First-principles data

- lanthanum molybdenum oxide LaMoO₄ [C2/c, no. 15]: MACE-MPA-0 (machine-learned potential) (remark: without LO-TO splitting) highest-frequency Γ mode without LO–TO splitting 692 cm⁻¹
- Li2Ga3AlIn2 [Immm]: SevenNet-l3i5 (machine-learned potential) (remark: without LO-TO splitting) highest-frequency Γ mode without LO–TO splitting 302 cm⁻¹
- cerium palladium arsenide CePdAs₂ [P4/nmm, no. 129]: r²SCAN (remark: without LO-TO splitting) highest-frequency Γ mode without LO–TO splitting 198 cm⁻¹
- NaKMg₂BiSb [Aem2, no. 39]: PET-MAD-S 1.6 (machine-learned potential) (remark: without LO-TO splitting) highest-frequency Γ mode without LO–TO splitting 283 cm⁻¹
- In₆Te₂S [C2/m, no. 12]: PET-OMat-S (machine-learned potential) (remark: without LO-TO splitting) highest-frequency Γ mode without LO–TO splitting 131 cm⁻¹
- titanium copper boride TiCuB [Cmcm, no. 63]: PET-OMat-S (machine-learned potential) (remark: without LO-TO splitting) highest-frequency Γ mode without LO–TO splitting 848 cm⁻¹
- Cd3SnSe2Te2 [R3m]: PET-MAD-S 1.6 (machine-learned potential) (remark: without LO-TO splitting) highest-frequency Γ mode without LO–TO splitting 151 cm⁻¹
- ZrPt₆Ag intermetallic [P4/mmm, no. 123]: EAM (force field) (remark: without LO-TO splitting) highest-frequency Γ mode without LO–TO splitting 193 cm⁻¹
- AuNi₂Sn₂ intermetallic [Pmma, no. 51]: PET-OMat-S (machine-learned potential) (remark: without LO-TO splitting) highest-frequency Γ mode without LO–TO splitting 221 cm⁻¹
- Pt₂Co₄Pd intermetallic [R3m, no. 160]: EAM (force field) (remark: without LO-TO splitting) highest-frequency Γ mode without LO–TO splitting 293 cm⁻¹
- cesium gold iodide Cs₃Au₂I [P4/mmm, no. 123]: GGA-PBEsol (remark: without LO-TO splitting) highest-frequency Γ mode without LO–TO splitting 81 cm⁻¹
- rubidium calcium magnesium arsenide Rb₂CaMgAs₂ [P4̄m2, no. 115]: GGA-PBEsol (remark: without LO-TO splitting) highest-frequency Γ mode without LO–TO splitting 247 cm⁻¹
- magnesium aluminum bromide MgAlBr₆ [Fm3̄m, no. 225]: AM05 (remark: without LO-TO splitting) highest-frequency Γ mode without LO–TO splitting 273 cm⁻¹
- tetrataenite (FeNi), under 2 GPa: EAM (force field) (remark: without LO-TO splitting) highest-frequency Γ mode without LO–TO splitting 523 cm⁻¹
- manganese zinc gallium nitride Mn₄ZnGaN₂ [P6̄m2, no. 187]: PET-OMat-S (machine-learned potential) (remark: without LO-TO splitting) highest-frequency Γ mode without LO–TO splitting 508 cm⁻¹
- lanthanum zirconium nitride LaZrN₂ [R3̄m, no. 166]: PET-MAD-S 1.6 (machine-learned potential) (remark: without LO-TO splitting) highest-frequency Γ mode without LO–TO splitting 483 cm⁻¹
- barium magnesium mercury arsenide Ba₂MgHgAs₄ [I4̄m2, no. 119]: PET-MAD-S 1.6 (machine-learned potential) (remark: without LO-TO splitting) highest-frequency Γ mode without LO–TO splitting 263 cm⁻¹
- sodium mercury telluride NaHgTe [C2/m, no. 12]: GGA-PBEsol (remark: without LO-TO splitting) highest-frequency Γ mode without LO–TO splitting 192 cm⁻¹
- Mo₆NiGa intermetallic [Pm3̄, no. 200]: SevenNet-0 (machine-learned potential) (remark: without LO-TO splitting) highest-frequency Γ mode without LO–TO splitting 291 cm⁻¹
- Pd₃Cu₃Sn₂ intermetallic [Pmmm, no. 47]: GGA-PBEsol (remark: without LO-TO splitting) highest-frequency Γ mode without LO–TO splitting 206 cm⁻¹
- Sc2PdSi2 [C2/m]: HSE (remark: without LO-TO splitting) highest-frequency Γ mode without LO–TO splitting 435 cm⁻¹
- AgIn₅ intermetallic [Cmmm, no. 65]: PET-OMat-S (machine-learned potential) (remark: doubtful: it relaxed to a cell whose proportions differ from the given one's by over 8%; without LO-TO splitting) highest-frequency Γ mode without LO–TO splitting 107 cm⁻¹
- YSc4AlN6 [P3m1]: MACE-MPA-0 (machine-learned potential) (remark: without LO-TO splitting) highest-frequency Γ mode without LO–TO splitting 660 cm⁻¹
- ScNi intermetallic [Pm3̄m, no. 221]: PET-OMAD-S (machine-learned potential) (remark: without LO-TO splitting) highest-frequency Γ mode without LO–TO splitting 201 cm⁻¹
- wurtzite InSb [P6₃mc, no. 186]: r²SCAN (remark: without LO-TO splitting) highest-frequency Γ mode without LO–TO splitting 176 cm⁻¹; vs measured: InSb (F-43m): highest zone-centre phonon = 179.5 cm⁻¹ (300 K, THz-TDS and far-FTIR reflectivity)
- FrCsNaSb [P-3m1]: PET-MAD-S 1.6+D3(BJ) (machine-learned potential) (remark: without LO-TO splitting) highest-frequency Γ mode without LO–TO splitting 133 cm⁻¹
- PbSn5S6 [C2/m]: PET-OMAD-S (machine-learned potential) (remark: without LO-TO splitting) highest-frequency Γ mode without LO–TO splitting 220 cm⁻¹
- MnCo₂Al₃ intermetallic [P4/mmm, no. 123]: MACE-MPA-0 (machine-learned potential) (remark: without LO-TO splitting) highest-frequency Γ mode without LO–TO splitting 354 cm⁻¹
- sodium plutonium chloride Na₂PuCl₆ [C2/m, no. 12]: GGA-PBEsol (remark: without LO-TO splitting) highest-frequency Γ mode without LO–TO splitting 287 cm⁻¹
- TaNb3C2N2 [P3m1]: MACE-MPA-0 (machine-learned potential) (remark: without LO-TO splitting) highest-frequency Γ mode without LO–TO splitting 536 cm⁻¹
- Li₂Sc₂SiS₆ [Cc, no. 9]: GGA-PBEsol (remark: without LO-TO splitting) highest-frequency Γ mode without LO–TO splitting 554 cm⁻¹
- Au₂Ag₃NiIn₂ intermetallic [Amm2, no. 38]: MACE-MPA-0 (machine-learned potential) (remark: without LO-TO splitting) highest-frequency Γ mode without LO–TO splitting 158 cm⁻¹